When HfZrGe2O8 [Pmm2] (at 4 GPa) is calculated with PBE+D3(BJ), the lattice constant a is 3.375 Å, the lattice constant b is 3.473 Å, the lattice constant c is 10.65 Å, the density is 7.221 g/cm³, the mean distance to the nearest neighbour is 1.946 Å and the shortest distance from Ge to its first shell of neighbours is 1.894 Å.
We ran DFT (PBEsol) on Fe2S3O12 [R-3] (under biaxial strain of +1% in the (0001) plane) and found that its strain normal to the (0001) plane is -0.922 %.
We ran hybrid DFT (HSE06) on zincblende AlN and found that its theoretical band gap is 4.7 eV. Experiment gives it a band gap of 5.4 eV (zincblende, 298 K).
We ran DFT (PBE) on tetragonal perovskite PbTiO3 (uniaxially strained by +1.6% along [001]) and found that its volume is 14 Å³ per atom. Experiment gives unstrained PbTiO3 (P4mm) a volume of 12.66 Å³/atom (90 K, diffraction).
When GeSbSe [Pnna] (under biaxial strain of -0.75% in the (001) plane) is calculated with PET-OMAD-S+D3(BJ) (machine-learned potential), the energy relative to the unstrained cell is 0.597 meV/atom and the mean in-plane stress, positive in tension is -0.493 GPa.
We ran DFT (PBEsol) on NiMn [Amm2] (at 15 GPa) and found that its longest distance from Mn to its first shell of neighbours is 2.436 Å and its change in volume is -6.748 %.
When Ba2CoCuO6 [P-3m1] (uniaxially strained by -4.5% along [0001]) is calculated with DFT (PBEsol), the volume is 13 Å³ per atom.
When LiCaSb [P4/nmm] is calculated with PET-OMat-S+D3(BJ) (machine-learned potential), the shear modulus (Hill average) is 30.55 GPa, the Young's modulus (Hill average) is 73.32 GPa, the elastic constant C11 is 93.76 GPa, the elastic constant C12 is 14.33 GPa, the elastic constant C13 is 25.88 GPa and the elastic constant C33 is 54.10 GPa.